According to HSE06@PBE, a sheet of InGaSSe [R3m] (2 layers) has a computed Eg^dir of 1.952 eV.

According to DFT (PBE), the (001) surface of HfVN2 [Pmmn] (10.2 Å film) has a computed band gap of 0.00 eV.

At the HSE06 hybrid DFT level, In3GaTe2Se2 [C2] shows a computed band gap of 0.69 eV.

At the DFT (PBE) level, orthorhombic BaSrCoMnO₅ [Pmmm] shows an atomic volume of 13.2 A^3/atom.

At the PBE+D3 level, trigonal SnPbGe₂ [P3m1] shows an atomic volume of 31.4 A^3/atom.

According to vdW-DF, a freestanding sheet of hexagonal WS₂ [P6₃/mmc] (2L) has an electron affinity (EA) of 4.30 eV. When WS2 (R3m) is measured, the electron affinity is 3.62 eV (film, 1 layer, inverse photoemission with UPS).

According to DFT (PBEsol), a neutral missing B atom (VB) in cubic EuB₆ [Pm-3m] (supercell size: 28 atoms) has a total spin magnetic moment of the cell of 26.51 μ_B and a highest spin moment of any atom of 6.596 μ_B.

According to HSE06@PBE, neutral interstitial O (Oᵢ) in rhombohedral Si [R-3m] ((111)-oriented, in-plane biaxial strain of -2%, supercell size 32 atoms) has a computed maximum bandgap in the neighbourhood of the Fermi energy of 1.076 eV and a computed energy separation between the highest filled and lowest empty states of 1.076 eV. In the lab, undoped Si (phase not stated) shows a band gap of 1.12 eV (near room temperature).

According to HSE06@PBE, a (110) surface slab of GaSb (~13 Å thick, outermost Sb replaced by As) has an ionization potential of 4.85 eV.

At the revPBE level, a neutral Al vacancy (site 1 of 4) in ZnAl6SiN8 [Pm] (32-atom cell) shows a total spin magnetic moment of the cell of 3.001 μ_B and a highest spin moment of any atom of 0.522 μ_B.

According to PET-OMat-S (machine-learned potential), rhombohedral Ni₆Al₅In₄ [R3] has a G_Hill of 65.01 GPa, an isotropic Young's modulus in the Voigt–Reuss–Hill (VRH) scheme of 163.5 GPa, a highest zone-center phonon frequency of the computed cell of 338.1 cm⁻¹, a ΔH_mix relative to Ni₂In₃ (P-3m1) and Ni₂Al₃ (P-3m1) of 47.16 meV atom⁻¹, a Hill-averaged Poisson ratio of 0.258 and a longitudinal sound velocity vl (polycrystalline) of 5.465 km s⁻¹.

At the PBE+D3(BJ) level, trigonal InGaNAs [P3m1] shows a N(E) within ~0.2 eV of EF of 0.105 states/eV per atom.

At the DFT (PBE) level, trigonal Nb₄CNS₂ [P-3m1] (remark: without LO-TO splitting) shows a highest phonon wavenumber at q = 0 (without LO–TO splitting) of 636 cm⁻¹.

According to PW91, the (001) surface of Sc2AlN3 [I4/mmm] (13.1 Å film) (remark: doubtful: it includes the strain energy of another functional's geometry) has a surface energy γ of 0.92 J/m².

According to DFT (PBE), a neutral missing In atom (VIn) in tetragonal Y₂ScInN₄ [I4/mmm] (supercell size: 32 atoms) (remark: doubtful: the moment doesn't fit the electron count, so bands are partly filled on this k-mesh) has a total spin magnetic moment of the cell of 0.864 μ_B and a highest spin moment of any atom of 0.152 μ_B.

According to DFT (PBEsol), the (11-20) surface of hexagonal LaGa₂ [P6/mmm] (d_slab = 10.7 Å) has a N(E) within ~0.2 eV of EF of 0.880 states/eV per atom.